Simulation summary

Crystal	Space group	Functional	Remark	Calculated band-gap energy [eV]	expt.
Ba2MnPt4Sn3	P-4m2	r²SCAN	-	0.0	-
CuMoF₆	I4/mmm, No. 139	HSE06	-	2.1	-
CrV₃O₉	C2/c, No. 15	HSE06	-	3.1	-
BiNiSe	P2₁3, No. 198	HSE06	-	0.0	-
RbCrO₃Cl	P2₁/c, No. 14	r²SCAN	-	3.1	-
SrAgScF₆	P-31c, No. 163	HSE06	-	5.2	-
PuTeBr	Cmcm	HSE06	-	2.0	-
Ba₂ZnTeO₆	Fm-3m, No. 225	HSE06	-	2.6	Ba2ZnTeO6 (12-layer polytype, R-3m): band gap 3.52 eV (powder, UV-visible absorption)
Na₃MnCr₂Te₆	C2/m, No. 12	r²SCAN+rVV10	-	0.0	-
CsYSeS	P6₃mc, No. 186	HSE06	-	2.8	-
ScInF₆	R-3, No. 148	HSE06	-	8.4	-
CoPd₂Au	R-3m, No. 166	HSE06	-	0.0	-
CaCrFeP₂	I-4m2, No. 119	HSE06	-	0.0	-
Pr₂RuOsP₂O₂	P-4m2, No. 115	HSE06	4f levels left out	0.0	-
MnOsSb₂O₆	P2₁/c, No. 14	HSE06	-	1.4	-
ZnGa₂S₄	R-3m, No. 166	HSE06	-	2.1	-